At the HSE06 level, stannite Cu2CoSnS4 (remark: in its own antiferromagnetic order) shows a magnetization M of 0.00 μ_B/atom.
At the RPBE level, cubic Hf3N4 (No. 220) shows an average volume per atom of 11.2 Å3/atom. Measurements on Hf3N4 (I-43d) find a volume of 10.75 Å³/atom (diffraction).
According to PBE, orthorhombic Sb2S3 has an average volume per atom of 26.6 Å3/atom. When Sb2S3 (Pnma) is measured, the volume is 24.22 Å³/atom (128 K, diffraction).
At the vdW-DF3-opt2 level, FeAl (Pm-3m) shows a unit cell dimension a of 2.856 Å. In experiments on it, a = 2.908 Å (CsCl type, powder diffraction).
At the HISS level, CaO (using the r²SCAN-relaxed structure) shows a computed minimum direct band gap of 6.64 eV. Experiment gives it a smallest direct gap of 6.88 eV (NaCl type, single crystal, 2 K, direct gap at X point).
According to r2SCAN+D4, tetragonal MgF2 (remark: the highest of several in any direction) has an ωLO(Γ) of 629 cm^-1.
At the MS2 level, PbFeO(BO3) (No. 62) (remark: in its own antiferromagnetic order) shows a magnetization M of 0.00 μ_B/atom.
At the MS2 level, cubic Co3O4 shows a rigidity modulus μ of the isotropic aggregate of 88.5 GPa, a Young's modulus of a randomly oriented polycrystal of 235 GPa, an orientation-averaged Poisson's ratio of 0.327, an elastic tensor component C11 of 312 GPa, an elastic tensor component C12 of 183 GPa and an elastic tensor component C13 of 183 GPa. When it is measured, the shear modulus is 83.7 GPa (polycrystal, 295 K, resonant ultrasound spectroscopy), the Young's modulus is 219 GPa (polycrystal, 295 K, resonant ultrasound spectroscopy) and the Poisson's ratio is 0.308 (polycrystal, 295 K, resonant ultrasound spectroscopy).
According to revPBE, cubic NiCr2O4 has a spin magnetic moment of Ni of 1.31 Bohr magnetons and a spin magnetic moment of Cr of 2.34 Bohr magnetons. When NiCr2O4 (Fddd) is measured, the ordered moment is 1.83 μB (for Ni, 2 K, neutron powder diffraction) and the ordered moment is 1.49 μB (for Cr, 2 K, neutron powder diffraction).
At the PBEsol level, rock-salt EuSe (No. 225) (remark: the same as its TO mode, since it is a metal in this method) shows an ωLO(Γ) of 150 cm^-1. Experiment gives it a zone-centre LO phonon of 189 cm⁻¹ (cubic, 2 K, IR measurement).
According to rVV10, Co2Al5 (No. 194) has a unit cell dimension a of 7.683 Å and a c-axis lattice parameter of 7.610 Å. Experimentally, it has a = 7.671, c = 7.62 Å (hexagonal).
At the PBEsol level, C16 Zr2Ni (I4/mcm) shows a formation energy from the elements of -0.35 eV atom⁻¹. Experiment gives it a formation enthalpy of -93.5 kJ/mol (by direct synthesis calorimetry).
According to RPBE, tetragonal Na3SbS4 has an average volume per atom of 26.1 Å3/atom. In experiments on it, the volume is 23.39 Å³/atom (diffraction).
According to r2SCAN, GdAl2 (No. 227) has a rigidity modulus μ of the isotropic aggregate of 68.8 GPa, an elastic tensor component C11 of 178 GPa, an elastic tensor component C12 of 34.0 GPa, an elastic tensor component C13 of 34.0 GPa, an elastic tensor component C33 of 178 GPa and an elastic tensor component C44 of 66.7 GPa. As measured, it has a C11 of 161 GPa, a C12 of 34.92 GPa (4 K, measured elastic constants) and a C44 of 64.61 GPa (4 K, measured elastic constants).
At the LDA level, NaCl-type BaSe shows a highest phonon frequency as q → 0 including the nonanalytic term of 172 cm^-1 and an ωLO(Γ) of 172 cm^-1. In the lab, BaSe (Fm-3m) shows a zone-centre LO phonon of 156 cm⁻¹.
At the rev-vdW-DF2 level, Er2CdS4 (Fd-3m) shows a formation energy from the elements of -1.75 eV atom⁻¹.
According to BLYP, Cr23C6 (No. 225) has a formation energy from the elements of -0.01 eV atom⁻¹. Measurements on Cr23C6 (Fm-3m) find a formation enthalpy of -87.2 kcal/mol (298 K).
At the B3LYP level, olivine Co2SiO4 shows a characteristic Debye temperature Θ of 518 K. Experiment gives it a Debye temperature of 551 K (olivine, 298 K, from elastic constants, from Hill average of measured single-crystal elastic constants, resonance).
According to vdW-DF2, EuPd2Si2 (No. 139) (remark: without LO-TO splitting) has a maximum zone-center phonon frequency (no LO-TO splitting) of 312 cm^-1. Measurements on it find a highest zone-centre phonon of 339 cm⁻¹ (tetragonal ThCr2Si2-type, single crystal, 300 K, Raman scattering).
According to HSE06, rutile GeO2 has a bulk modulus B of 254 GPa. In experiments on GeO2 (P42/mnm), the bulk modulus is 258 GPa (rutile, K' assumed 7).
According to RPBE, Pb (No. 225) has an elastic tensor component C33 of 42.4 GPa, an elastic tensor component C44 of 15.2 GPa and an elastic tensor component C66 of 15.2 GPa. In the lab, Pb (Fm-3m) shows a C44 of 14 GPa (single crystal, 298 K).
According to HSEsol, NbMn2 Laves phase has an average volume per atom of 15.7 Å3/atom.
According to revPBE, phenakite-type Li2BeF4 has a formation energy from the elements of -3.03 eV atom⁻¹. As measured, it has a formation enthalpy of -544.25 kcal/mol (298 K).
According to PBE+D3, MoSi2-type OsAl2 has a formation energy from the elements of -0.57 eV atom⁻¹.